[DFT (PBE)] NbSiC₂ (P3m1), lattice fixed to that of TiSiC₂: calculated energy band gap = 0.00 eV
[rSCAN] ZrSe2, sheet: calculated energy band gap = 0.64 eV
[SCAN] Ni₄SiGe₃ (Pmn2₁): calculated energy band gap = 0.00 eV
[DFT (PBEsol)] Mg₂CdZnO₄ (P4mm): calculated energy band gap = 0.60 eV
[HSE06@PBE] Ba₄Hf₃ZrO₁₀S₂ (P4mm): calculated energy band gap = 3.57 eV
[DFT (PBE)] HfZr₂TiSi₈ (Cm), [001]–[010] shear strain: +2.25%: calculated energy band gap = 0.00 eV
[DFT (r2SCAN)] Ba3Hf2TiO9 (P4/mmm): calculated energy band gap = 2.24 eV
[DFT (PBEsol)] KLaPt₂Sb₂ (Pmm2), -1.5% (001) biaxial strain: calculated energy band gap = 0.00 eV
[DFT (r2SCAN)] SiGe₃ (Cm): calculated energy band gap = 0.72 eV
[hybrid DFT (HSE06)] Janus SnSSe: calculated energy band gap = 1.47 eV; vs measured: SnSSe (alloy, P-3m1): band gap = 1.59 eV (nanostructure, diffuse reflectance)
[DFT (PBE)] LiZnF₃ (Pm-3m): calculated energy band gap = 0.93 eV
[DFT (PBEsol)] Ba₃Al₂Si₂ (Immm), +2% (010) biaxial strain: calculated energy band gap = 0.00 eV
[hybrid DFT (HSE06)] NbSI2, sheet: calculated energy band gap = 1.29 eV
[DFT (r2SCAN)] AuSbTe₂O₈ (P2): calculated energy band gap = 0.93 eV
[optB86b-vdW] InTe (indium(II) telluride) (R3m), under 1.5 GPa pressure: calculated energy band gap = 0.18 eV; vs measured: InTe (tetragonal TlSe-type, I4/mcm) at ambient pressure: band gap = 0.4 eV (77 K, scanning tunnelling spectroscopy)
[GW (G0W0 from PBE)] GaAl3As4 (Amm2), +2.4% biaxial strain in the (100) plane: calculated energy band gap = 1.56 eV; vs measured: unstrained Ga0.25Al0.75As (alloy, F-43m): band gap = 2.0 eV (300 K, indirect, Schottky barrier photoresponse)
[DFT (PBEsol)] ilmenite cadmium metastannate (R-3), +4.5% (11-20) biaxial strain: calculated energy band gap = 0.80 eV; vs measured: unstrained CdSnO3 (ilmenite, R-3): band gap = 3.07 eV
[GW (G0W0 from PBE)] 2H-WSSe, -2% (0001) biaxial strain: calculated energy band gap = 1.18 eV; vs measured: WSSe (P3m1): optical gap = 1.9 eV (film, 1 layer, 0 K, photoluminescence)
[mBJ] Pb₂InNbO₆ (PIN) (Amm2), -2% (100) biaxial strain: calculated energy band gap = 3.66 eV
[LAK] Li₃BiSe₃ (R3c): calculated energy band gap = 2.57 eV
[HSE06@PBE] SrAl₂HfO₆ (R32): calculated energy band gap = 5.65 eV
[PW91] WMoSe₂Te₂ (P-6m2): calculated energy band gap = 0.44 eV
[DFT (PBEsol)] Au₂PbSnTe₄ (I-4): calculated energy band gap = 0.00 eV
[DFT (PBE)] Ag₆CTe (P-6m2): calculated energy band gap = 0.00 eV
[PBE0] CsCu₂Cl₃ (Cmcm), +4.5% (001) biaxial strain: calculated energy band gap = 4.40 eV; vs measured: CsCu2Cl3 (Cmcm): optical gap = 4.33 eV (film, 90 K, optical absorption)
[HSE06@PBE] PbSiC2 (P3m1): calculated energy band gap = 1.03 eV
[DFT (LDA)] Na₂ClF (P4/mmm): calculated energy band gap = 5.25 eV
[PBEsol+D3] CdI2, sheet: calculated energy band gap = 2.48 eV
[DFT (PBE)] Pb₄SnSe₅ (I4/mmm), +1.6% strain along [001], no Poisson relaxation: calculated energy band gap = 0.17 eV
[WC] Ti₂WN₃ (P-3m1): calculated energy band gap = 0.00 eV
[DFT (r2SCAN)] Ta₃Si (Pm-3n), lattice fixed to that of V₃Si: calculated energy band gap = 0.00 eV; vs measured: unstrained Ta3Si (A15, Pm-3n): band gap = 0 eV (a metal, no gap)
[DFT (PBE)] Ta₃WC₂N₂ (Cm), -2.4% (100) biaxial strain: calculated energy band gap = 0.00 eV